Calculated properties

With optB88-vdW, we obtain for SnTiSr2O6 (P4/mmm, No. 123) an average volume per atom of 13.1 A^3/atom.
With DFT-PBEsol, we obtain for tetrataenite (NiFe) a ρ of 8.843 g cm⁻³, a mean nearest-neighbour distance of 2.467 Å, a lattice parameter a of 2.467 Å, a c-axis lattice parameter of 3.534 Å and a shortest Ni–X distance (X any atom) of 2.467 Å. As measured, it has a = 2.533, c = 3.582 Å (tetrataenite, X-ray diffraction). As measured, NiFe (tetrataenite, P4/mmm) has a density of 8.275 g/cm³ (calculated from cell).
With MACE-MPA-0 (machine-learned potential), we obtain for Sn2PbSrO6 (I-42m, No. 121) (+1% uniaxial strain parallel to [001]) an E(ε) − E(0) of 0.794 meV/atom and a uniaxial stress (+ tensile, − compressive) of 1.822 GPa.
With PET-OMat-S (machine-learned potential), we obtain for zinc-blende Si0.5Ge0.5 an average volume per atom of 22.0 A^3/atom.
With DFT-PBE, we obtain for IrPtSi2 (Pmn2_1, No. 31) an average volume per atom of 15.0 A^3/atom.
Calculations on Sn2CdAu (P-3m1, No. 164) with DFT-PBEsol yield a B0 of 63 GPa.
With DFT-PBE, we obtain for Bi2CuAg5 (Pmm2, No. 25) (at the lattice parameters of Ag5CuSn2) a D(E) averaged from about 0.2 eV below to about 0.2 eV above EF of 0.270 states/eV per atom.
With PET-OMat-S (machine-learned potential), we obtain for cadmoselite (CdSe) (-1% uniaxial strain parallel to [0001]) a frequency of the lowest Γ-point optical mode (negative values denote imaginary frequencies) of 36.36 cm⁻¹.
Calculations on GaCuI4 (P2/m, No. 10) with PET-OMAD-S+D3(BJ) (machine-learned potential) yield a B0 of 32 GPa.
Calculations on PbCsI3 (P4/mbm, No. 127) with PBE0@PBE yield a computed bandgap of 2.82 eV.
With r²SCAN+D3(BJ), we obtain for AlAuO2 (P4/mmm, No. 123) a ⟨vF⟩ of 1.885 10⁵ m/s.
With SevenNet-0 (machine-learned potential), we obtain for AlGaO3 (R-3, No. 148) (R-3 configuration, 62% heteroatomic pairs) a ΔEf of -2.43 eV per atom.
Calculations on PbGe2SiTe5 (Cm, No. 8) with DFT-PBE yield a ΔEf of -0.01 eV per atom.
Calculations on MnFe2Co9 (P4/mmm) with PET-OMat-S (machine-learned potential) yield an average volume per atom of 11.0 A^3/atom.
With PBE+D3(BJ), we obtain for NbSbBr (P3m1, No. 156) a D(E) averaged from about 0.2 eV below to about 0.2 eV above EF of 0.656 states/eV per atom and a ⟨vF⟩ of 3.678 10⁵ m/s.
Calculations on a 2D form of HfSSe with DFT-PBE yield a CBM depth below vacuum of 4.94 eV.
With DFT-PBEsol, we obtain for In3GaAl3As7 (R3m) an average volume per atom of 25.1 A^3/atom.
Calculations on WGeC2 (P3m1, No. 156) with DFT-PBE (remark: doubtful: it includes the strain energy of another functional's geometry) yield a ΔEf of 0.51 eV per atom.
With GFN1-xTB (tight binding), we obtain for ordered Ge0.5Si2.5N4 (Pm, No. 6) (sheared by +3.38% between the [001] and [010] axes) a direction-averaged hole mass mh (harmonic mean) of 1.853 m_0, an E(ε) − E(0) of 2.623 meV/atom and a shear stress τ of 2.151 GPa.
With DFT-PBEsol, we obtain for NbTa5C6 (C2/m, No. 12) (+0.8% uniaxial strain parallel to [100]) a D(E) averaged from about 0.4 eV below to about 0.4 eV above EF of 0.315 states/eV per atom, an E(ε) − E(0) of 0.960 meV/atom and a uniaxial stress (+ tensile, − compressive) of 3.807 GPa.
Calculations on WMoO4 (P-6m2) (at 4 GPa) with GW (G0W0 from PBE) yield a computed bandgap of 1.18 eV.
Calculations on BaZnO2 (P3121) (+1.5% biaxial strain in the (0001) plane) with CHGNet 0.3.0 (machine-learned potential) yield an average volume per atom of 17.8 A^3/atom. In experiments on unstrained BaZnO2 (P3121), the volume is 16.84 Å³/atom (diffraction).
With CHGNet 0.3.0 (machine-learned potential), we obtain for SnFe2PbO6 (P4/mmm, No. 123) (external pressure of 1.5 GPa) an average volume per atom of 11.9 A^3/atom.
With DFT-PBEsol, we obtain for Ir3PdGeSi (Pmma, No. 51) (remark: doubtful: it includes the strain energy of another functional's geometry) a ΔEf of -0.23 eV per atom.
Calculations on ordered Sn0.5Ge0.5S0.5Se0.5 (Pmc2_1, No. 26) with DFT-PBE yield a direction-averaged hole mass mh (harmonic mean) of 0.392 m_0.
With DFT-PBEsol, we obtain for Al2In4N3As3 (Pmm2, No. 25) (-3% (001) biaxial strain) (remark: doubtful) an E(ε) − E(0) of 9.887 meV/atom.
With PET-MAD-S 1.6+D3(BJ) (machine-learned potential), we obtain for ordered Hf0.75Zr0.25Se2 (P-1, No. 2) a ΔEf of -1.56 eV per atom.
Calculations on 24R-SiC (R3m) (-2.4% biaxial strain in the (0001) plane) with DFT-PBE yield an out-of-plane strain normal to (0001) of 0.486 %.
With LDA (VWN), we obtain for CaZn2Pb2 (P4/nmm) (on the lattice of CaZn2Ge2) a D(E) averaged from about 0.2 eV below to about 0.2 eV above EF of 0.186 states/eV per atom.
Calculations on GaBP2 (R3m, No. 160) with DFT-PBE yield an average volume per atom of 16.1 A^3/atom.
Calculations on SnSi4C5 (P3m1) (+0.75% biaxial strain in the (0001) plane) with HSE06@PBE yield a computed Eg^dir of 3.446 eV.
With SevenNet-0 (machine-learned potential), we obtain for Na2Sn2O3 (R-3m) a B0 of 28 GPa.